Computed values

crystal, space group, case, expt., theory, remark, result
Lu₂O₇Zr₂, C2/m, -, -, an estimate of Ce³⁺'s light (PBEsol ΔSCF and a learned potential's force constants), -, estimated Stokes shift for trivalent cerium 0.22 eV; estimated spectral width of each of the two luminescence bands of trivalent cerium at 300 K 197 meV
η-trimanganese dinitride(0 0 1) surface, -, -, -, r2SCAN meta-GGA, "on (001), next to Mn and N", r²SCAN barrier height E_b for dissociative chemisorption of gaseous H₂ 0.871 eV; r2SCAN dissociative adsorption energy of H₂ (adjacent fragments) 0.72 eV; r2SCAN transition-state energy for H₂ dissociation 0.87 eV
ZnC₆O₃NH₁₄Cl, P-1, -, -, HSE06 hybrid DFT, -, calculated E_g^dir 6.55 eV
ScNiSi, Pnma, face: (0 1 0), -, r2SCAN meta-GGA, -, surface energy of the most stable (010) termination 2.02 J/m^2
silicon(IV) oxide, C2/m, -, "SiO2 (P42/mnm): optical gap = 8.75 eV (single crystal, 290 K, optical absorption threshold)", HSE06 hybrid DFT, -, calculated E_g^dir 7.35 eV
AuMo₂O₈Tm, Pmmn, -, -, HSE06 hybrid DFT, -, D_calc 5.25 g/cc; decomposition energy (negative if stable) 64 meV per atom
Ce₃GeTe₂(1 1 1) surface, C2/m, -, -, r2SCAN meta-GGA, -, E_surf 0.85 J/m^2
AlB₄Sc, P6/mmm, -, -, r2SCAN+rVV10, -, heat of formation -0.50 eV per atom